* CoAsP (space group P21), (100) surface, 10.4 Å film: PET-OMat-S (machine-learned potential) surface energy γ 0.8 J m-2
* chalcopyrite-type ZnSiP<sub>2</sub>(110) slab, 9.5 Å thin film: DFT-PBE (remark: doubtful: it includes the strain energy of another functional's geometry) surface energy γ 0.8 J m-2
* rhombohedral CaCdSn<sub>2</sub>O<sub>6</sub> (space group R3): DFT (LDA) effective mass of electrons 0.24 m_e
* monoclinic Si<sub>2</sub>CGe (space group Pm), neutral Ge vacancy (site 2 of 2), 32-atom simulation cell: DFT-PBE electronic density of states near the Fermi level (within about 0.4 eV) 0.194 states/eV per atom
* NiAs-type AlAs (space group P6<sub>3</sub>/mmc), neutral As vacancy, arsenic-rich, 72 atoms/cell: DFT-r2SCAN (remark: doubtful) E<sub>f</sub> 1.3 eV
* alpha-GeTe(11-20) slab, 6.2 Å thin film: revPBE+SOC ionization potential 4.6 eV
* monoclinic CrF<sub>2</sub> (space group P2<sub>1</sub>/c): DFT-r2SCAN magnetic moment per atom 1.3 μB/atom
* orthorhombic ordered Ga<sub>0.5</sub>Al<sub>0.5</sub>N (space group Pmn2<sub>1</sub>): DFT-PBE lattice constant a 3.172 Å, unit-cell parameter b 5.495 Å, c 5.136 Å, D<sub>calc</sub> 4.627 g cm⁻³, average nearest-neighbor distance 1.915 Å, min. internuclear distance 1.895 Å
* SiO2 (space group Pna21), (010) surface, 14.3 Å film: PBE+D3 (remark: doubtful: it includes the strain energy of another functional's geometry) surface energy γ 1.9 J m-2; vs expt.: SiO2 (amorphous): mean surface energy = 0.259 J/m² (296 K, surface enthalpy, dried precipitated silica gel, heat of solution calorimetry)
* CuPt-ordered In<sub>0.5</sub>Al<sub>0.5</sub>P(11-20) slab (space group R3m), 8.0 Å thin film: HSE06@PBE calculated energy band gap 2.1 eV; vs expt.: In0.5Al0.5P (zincblende random alloy, F-43m): smallest direct gap = 2.6 eV (film, low-temperature optical absorption)
* trigonal TaWS<sub>2</sub>Se<sub>2</sub> (space group P3m1): PBE+D3(BJ) lattice constant a 3.290 Å, c 12.38 Å
* monoclinic ordered Mg<sub>0.5</sub>Cd<sub>0.25</sub>Hg<sub>0.25</sub>Te (space group Pm), neutral Mg vacancy (site 1 of 2), 32-atom simulation cell: MS2 (remark: doubtful: the moment doesn't fit the electron count, so bands are partly filled on this k-mesh) total spin magnetic moment of the cell 1.205 μB, maximum local spin moment 0.095 μB
* orthorhombic WTi<sub>3</sub>O<sub>8</sub> (space group Cmmm), neutral O vacancy (site 3 of 3), 24-atom simulation cell: DFT-PBEsol (remark: doubtful) electronic density of states near the Fermi level (within about 0.4 eV) 0.416 states/eV per atom
* orthorhombic MgCoGeO<sub>4</sub> (space group Imma): DFT-HSE06 calculated energy separation between the highest filled and lowest empty states 3.271 eV, maximum local spin moment 2.496 μB
* orthorhombic CsAgCl<sub>2</sub>(001) slab, 5.8 Å thin film: HSE06@PBE calculated energy band gap 4.3 eV; vs expt.: CsAgCl2 (Cmcm): optical gap = 4.38 eV (powder, indirect, microcrystals grown with NaCl additive (Na/Ag = 0.5), Tauc plot)
* hexagonal ScTe (space group P6<sub>3</sub>/mmc), Zr substitutional on Sc, dopant: Zr, 6.25%: DFT-r2SCAN lattice constant a 4.137 Å, c 13.74 Å, ⟨d<sub>NN</sub>⟩ (dopant site, 6-fold coordination) 2.960 Å, change in average atomic volume -0.142 %